Simulation summary

compound & space group & system & method & remark & result & experiment \\
\hline
F5HHfK2 & Amm2, orthorhombic & at 16 GPa & HSE & - & computed band gap 7.11 eV & - \\
MgMn2Hg2Te5 & Cm & spins ferromagnetic & GGA-PBEsol & - & volume 32.4 Å³/atom & - \\
C6FeGe2N6 & P-3, trigonal & at 2 GPa & vdW-DF-C09 & doubtful: the cells may differ in a second way, such as a distortion that only some of them made, so their differences needn't come from the stated change & computed band gap 3.51 eV & - \\
HI2Sc & R3m, rhombohedral & - & rVV10 & - & density 5.134 g/cm³; mean distance to the nearest neighbour 2.617 Å; lattice constant a 3.841 Å; lattice constant c 22.77 Å; mean distance from the Sc site to its 3 nearest neighbours 2.217 Å & - \\
ordered Cd0.25Zn0.75O & P-4m2, tetragonal & -0.75% biaxial strain in the (001) plane & GGA-PBEsol & - & computed band gap 0.15 eV & Cd0.25Zn0.75O (alloy, P63mc): band gap 2.46 eV (film, near-band-edge luminescence) \\
anatase-type O2Zr & I41/amd, tetragonal & - & r²SCAN & - & volume 14.4 Å³/atom & O2Zr (P21/c): volume 11.72 Å³/atom (diffraction) \\
rhombohedral KNbO3 & R3m & -3% biaxial strain in the (11-20) plane & r²SCAN & - & volume 12.5 Å³/atom & unstrained KNbO3 (P4mm): volume 12.98 Å³/atom (diffraction) \\
AlNiPtTi & F-43m, cubic & - & SevenNet-0 (machine-learned potential) & doubtful: it relaxed to a cell whose proportions differ from the given one's by over 8% & volume 14.0 Å³/atom & - \\
Au2CuSn4 & C2/m, monoclinic & - & WC & doubtful: it includes the strain energy of another functional's geometry & formation energy -0.07 eV/atom & - \\
C10H2I2O2S2 & P21/c, monoclinic & at 3 GPa & rVV10 & - & computed band gap 0.47 eV & - \\
ZrMo3S8 & Imm2 & +2% biaxial strain in the (010) plane & GFN1-xTB (tight binding) & doubtful: it relaxed to a cell whose proportions differ from the given one's by over 8% & energy relative to the unstrained cell 7.941 meV/atom; mean in-plane stress, positive in tension 3.287 GPa & - \\
Zr3Co8In & P3m1 & spins ferromagnetic & r²SCAN & - & formation energy -0.21 eV/atom & - \\
AgGaLa2 & Fm-3m, cubic & on the lattice of La2AgSi & r²SCAN & - & density of states within about 0.2 eV of the Fermi level 0.900 states/eV per atom; mean Fermi velocity 2.670 10⁵ m/s; shear modulus (Hill average) 19.43 GPa; Young's modulus (Hill average) 52.74 GPa; elastic constant C11 76.97 GPa; elastic constant C12 53.90 GPa & - \\
F3V & Pm-3m, cubic & - & MACE-MPA-0 (machine-learned potential) & - & volume 15.3 Å³/atom & F3V (R-3c): volume 12.95 Å³/atom (diffraction) \\
RbKNb2O6 & Amm2 & - & LDA & - & computed smallest direct gap 2.774 eV & - \\
Au4W & I4/mmm, tetragonal & - & PBEsol+SOC & doubtful & density of states within about 0.2 eV of the Fermi level 0.516 states/eV per atom & - \\
BiNY2 & P4/nmm, tetragonal & - & r²SCAN & - & formation energy -1.55 eV/atom & - \\
Hg3STe2 & P1, triclinic & - & HSE & doubtful: a label or description may not fit the structure that was computed & energy relative to the C2 order with 38% unlike pairs 3.823 meV/atom & - \\
AlLa3O9Y2 & P3m1, trigonal & - & GGA-PBEsol & - & volume 13.9 Å³/atom & - \\
ordered Ta0.5Nb0.5Fe2Pt & P4/mmm, tetragonal & no spin & r²SCAN & - & lattice constant a 3.801 Å; lattice constant c 14.53 Å; density 14.04 g/cm³; mean distance to the nearest neighbour 2.627 Å & - \\
CsCl-type GaRu & - & -1.5% biaxial strain in the (001) plane & PET-OMAD-S (machine-learned potential) & - & energy relative to the unstrained cell 5.312 meV/atom; mean in-plane stress, positive in tension -4.335 GPa & - \\
CaGaAsO & P63mc & - & HISS & - & computed smallest direct gap 3.049 eV; hole mass (harmonic mean over directions) 0.240 m_e; shear modulus (Hill average) 41.31 GPa; Young's modulus (Hill average) 103.8 GPa; elastic constant C11 154.8 GPa; elastic constant C12 51.26 GPa & - \\
rock-salt SbSn & - & - & vdW-DF-C09 & - & bulk modulus 56 GPa & - \\
ordered Cd0.5Hg0.5S & Pna21, orthorhombic & +1.5% biaxial strain in the (001) plane & r²SCAN & - & volume 26.1 Å³/atom & - \\